formula	space group	functional	remark	result	measured
rock-salt SnTe	-	r2SCAN+D3	negative for an imaginary frequency, so the structure is unstable in this method; without LO-TO splitting	top zone-centre optical mode -34 1/cm	zone-centre TO phonon 3.2 meV (rock salt, 4 K)
monazite LaPO₄	-	AM05	-	orientation-averaged shear modulus G 49.9 GPa; tensile modulus (isotropic) 130 GPa; Poisson's ratio of a randomly oriented polycrystal 0.298; elastic constant C11 237 GPa; elastic constant C12 70.7 GPa; elastic constant C13 69.1 GPa	shear modulus 52 GPa (monazite), Young's modulus 133 GPa (monazite), Poisson's ratio 0.28 (monazite)
CuP₂	P2₁/c, no. 14	DFT-PBE	-	calculated smallest direct band-gap energy Eg,dir 0.85 eV	-
tetragonal AgGaS₂	-	MS2	-	V/N 21.5 A^3/atom	volume 21.30 Å³/atom (diffraction)
half-Heusler LuPtBi	F4̄3m, no. 216	DFT-PBEsol	-	formation energy per atom -0.98 eV per atom	-
Nb₄AlC₃ MAX phase	-	LAK	-	elastic constant C33 355 GPa; elastic constant C44 164 GPa; elastic constant C66 153 GPa	-
cubic CaTiO₃	Pm3̄m, no. 221	BLYP	-	calculated smallest direct band-gap energy Eg,dir 2.33 eV	CaTiO3 (orthorhombic perovskite, Pnma): smallest direct gap 3.5 eV (Gamma-Gamma, approximate)
Na2Te	Fm-3m	MS2	-	V/N 31.8 A^3/atom	volume 32.42 Å³/atom (diffraction)